Calculated properties

Within DFT-PBEsol, Pb₃Ga₂La₄Ge₃ (No. 5) (remark: without LO-TO splitting) is found to have a highest Γ-point phonon frequency of 236 cm^-1.
Within SevenNet-0 (machine-learned potential), Cu₂O (cuprous oxide) (No. 227) is found to have a relative energy vs. the Pn3̄m polymorph of 181.2 meV atom⁻¹.
Within WC, InAl2PAs2 (I-4m2) is found to have a computed Eg^dir of 1.124 eV.
LuBaO₆Br (No. 149) (under an applied pressure of 6 GPa) was studied in r²SCAN+D3(BJ)-ATM, where its lowest ω_opt(Γ) (< 0 if imaginary) equals -73.05 cm^-1, its one-third of the trace of the high-frequency dielectric tensor equals 3.662 and its long-wavelength refractive index n∞ averaged over polarisation directions equals 1.914.
Within optB88-vdW, Hg4SSeTe2 (I-42m) (-1.2% uniaxial strain along [110]) is found to have a strain energy of 0.470 meV atom⁻¹ and a σ (uniaxial, tension positive) of -0.376 GPa.
Within DFT (r2SCAN), CoMo₄Si (No. 97) is found to have a basal-plane ρe-ph at room temperature of 89.79 μΩ·cm, a phonon-induced electrical resistivity in the c direction at room temperature of 102.4 μΩ·cm, a λe-ph of 0.712 and an average distance an electron travels between collisions at room temperature of 1.718 nm.
Within HSEsol, YNi4Sn (Cmmm) is found to have an electronic density of states near the Fermi level (within about 0.4 eV) of 0.485 states/eV per atom.
costibite cobalt antimony sulfide (No. 31) was studied in DFT-PBEsol, where its ΔHf equals -0.46 eV/atom.
Within hybrid DFT (HSE06), CsBrCl₂ (cesium dichlorobromide) (No. 166) is found to have a computed energy band gap of 3.89 eV.
Cu5Si (P-62m) (-2% uniaxial strain along [11-20]) was studied in PET-MAD-S 1.6 (machine-learned potential), where its average volume per atom equals 11.4 Å^3/atom.
Within PET-MAD-S 1.6 (machine-learned potential), MoZr₂N (No. 71) is found to have an average volume per atom of 16.4 Å^3/atom.
Within DFT-PBEsol, Y2TeSeF2 (C2/m) is found to have a bulk modulus K of 67 GPa.
Within r²SCAN+D3(BJ), In3AsS2Se4 (Cm) is found to have an average volume per atom of 24.1 Å^3/atom.
Within DFT-PBEsol, MoLi₃O₃F₃ (No. 146) is found to have a lowest ω_opt(Γ) (< 0 if imaginary) of 153.7 cm^-1, a one-third of the trace of the high-frequency dielectric tensor of 3.002, a long-wavelength refractive index n∞ averaged over polarisation directions of 1.733 and a birefringence (ne − no) of -0.138.
SiBiS3 (P-31m) was studied in r²SCAN+rVV10, where its ΔHf equals -0.61 eV/atom.
Within DFT-PBEsol, SnPbTi₂Zr₂ (No. 107) is found to have a lowest ω_opt(Γ) (< 0 if imaginary) of 76.42 cm^-1.
Within DFT-PBEsol, ScZr4In (Cmmm) (remark: without LO-TO splitting) is found to have a highest Γ-point phonon frequency of 198 cm^-1.
Within SOGGA11, SiSn (No. 187) ((0001) plane strained biaxially by +1.6%) is found to have an average volume per atom of 27.7 Å^3/atom.
Ti4Si3Ge (Cm) was studied in RPA@r²SCAN, where its mixing energy relative to TiSi and TiGe in the Cmcm structure equals 7.113 meV atom⁻¹.
TiZrTe₄ (No. 10) (+3.6% shear, axes [010] and [100]) was studied in rVV10, where its strain energy equals 1.905 meV atom⁻¹ and its shearing stress equals 0.567 GPa.
In experiments on SnO2 (P42/mnm), the volume is 11.92 Å³/atom (diffraction). Within DFT-PBEsol, scrutinyite-type tin dioxide is found to have an average volume per atom of 11.9 Å^3/atom.
Within r²SCAN+rVV10, GeSe₂ (germanium diselenide) (No. 140) is found to have an electronic density of states near the Fermi level (within about 0.2 eV) of 0.057 states/eV per atom.
WCoF₆ (No. 148) was studied in DFT-PBEsol, where its transverse elastic wave velocity in the polycrystal equals 1.862 km/s and its elastic-constant Debye temperature TD equals 253.5 K.
Within DFT (r2SCAN), MnCr2CuN (P4/mmm) is found to have an average volume per atom of 12.0 Å^3/atom.